Simulation summary

Compound  Space group  Case  Theory  Remark  Result  expt.
HfSnSSe3  -  sheet, -1.5% biaxial strain in its plane  PET-OMat-S (machine-learned potential)  -  strain energy 4.129 meV per atom; avg. in-plane σ2D (tension > 0) -1.107 N/m  -
Al2GaInO6  R3  -1.2% equibiaxial strain in (0001)  DFT (PBE)  doubtful  orientationally averaged effective hole mass (harmonic average) 1.661 m_e  -
Ge2Si2Ti3Zr  Pm  P = 16 GPa  r2SCAN meta-GGA  -  lattice constant a 4.997 Å; b lattice parameter 3.583 Å; lattice constant c 6.995 Å; calculated density 6.165 g/cm^3; average nearest-neighbor distance 2.473 Å; shortest Si–neighbor distance in the first coordination shell 2.334 Å  -
BiOsP  Pmn21  -  r²SCAN+D3(BJ)+SOC  doubtful  D(E) averaged from about 0.2 eV below to about 0.2 eV above EF 0.096 states/eV per atom  -
O3SnSr  R-3  under uniaxial strain of -3% in the [0001] direction, other dimensions fixed  HSE06@PBE  -  calculated band gap Eg 4.55 eV  unstrained O3SnSr (perovskite, Pnma): optical gap 4.06 eV
F6FeLiTl2  Fm-3m  -  r2SCAN meta-GGA  -  net magnetic moment μ 0.00 μ_B/atom  -
AuSSbSe  R3m  P = 4 GPa  LAK  -  cell volume per atom 27.4 Å3/atom  -
GeN2Zn  P3m1  -  DFT-LDA  -  energy difference ΔE with respect to the P21/c phase 125.9 meV per atom  -
Al2InN4Y  Cm  -  PET-OMat-S (machine-learned potential)  -  lowest optical-branch frequency at the BZ center (negative for an imaginary mode) -187.1 cm-1  -
SnSe2  -  sheet  DFT (PBEsol)  -  average nearest-neighbor distance 2.710 Å; thickness between the outermost atoms 3.177 Å; lattice constant a 3.803 Å; average distance from the Sn site to its 6 nearest neighbors 2.710 Å  -
SSeV2  C2/m  -  PET-MAD-S 1.6 (machine-learned potential)  -  cell volume per atom 14.5 Å3/atom  -
SSeTe2Zn4  R3m  -  PET-OMAD-S (machine-learned potential)  without LO-TO splitting  highest optical phonon frequency at Γ 300 cm-1  -
Ti2W5  Fmmm  +1% axial strain in the [100] direction  EAM (force field)  -  strain energy 1.441 meV per atom; uniaxial stress (tension positive) 2.817 GPa  -
YSc2GaN4  I4/mmm  -  revPBE  -  electron effective mass 0.33 m_e  -
Cd2SSe  P3m1  -1.5% axial strain in the [0001] direction  DFT-LDA  -  calculated band gap Eg 0.45 eV  -
MnNi6Pt  P4/mmm  -  DFT (PBEsol)  -  calculated density 11.12 g/cm^3; average nearest-neighbor distance 2.486 Å; lattice constant a 3.554 Å; lattice constant c 7.118 Å; average distance from the Pt site to its 12 nearest neighbors 2.540 Å  -
AuCuSi4Ti2  P-4m2  -  DFT (PBEsol)  -  calculated band gap Eg 0.00 eV  -
spinel Cr2S4Zn  Fd-3m  -1% axial strain in the [001] direction  DFT (PBE)  -  calculated density 3.926 g/cm^3; average nearest-neighbor distance 2.366 Å; shortest Cr–neighbor distance in the first coordination shell 2.400 Å; longest center-to-vertex distance in the Cr coordination polyhedron 2.409 Å; mean lateral strain ε_lat 0.336 %  unstrained Cr2S4Zn (kalininite, spinel, Fd-3m): density 4.045 g/cm³ (natural mineral with minor Cu, V and Sb, calculated from X-ray cell)
AlO2Rb  Fd-3m  -1.5% equibiaxial strain in (110)  DFT (PBE)  -  cell volume per atom 16.4 Å3/atom  unstrained AlO2Rb (Fd-3m): volume 15.47 Å³/atom (diffraction)
ZrGeSi2O8  Pm  -  DFT (PBE)  -  average distance from the Zr site to its 6 nearest neighbors 2.072 Å  -
AsNb2P  Pc  +1% axial strain in the [010] direction  DFT (PBE)  -  cell volume per atom 16.9 Å3/atom  -
LuMnFe11  Imm2  -  DFT (PBE)  -  cell volume per atom 12.5 Å3/atom  -
O6Sr2TiZr  P4mm  same cell size and shape as Ba2ZrTiO6  DFT (PBEsol)  -  lowest optical-branch frequency at the BZ center (negative for an imaginary mode) 69.74 cm-1; average high-frequency dielectric constant 4.964; long-wavelength refractive index n∞ averaged over polarisation directions 2.228; ne − no -0.088  -
Sn3Ge3Si2  P3m1  at 1.5 GPa  DFT-LDA  -  cell volume per atom 24.5 Å3/atom  -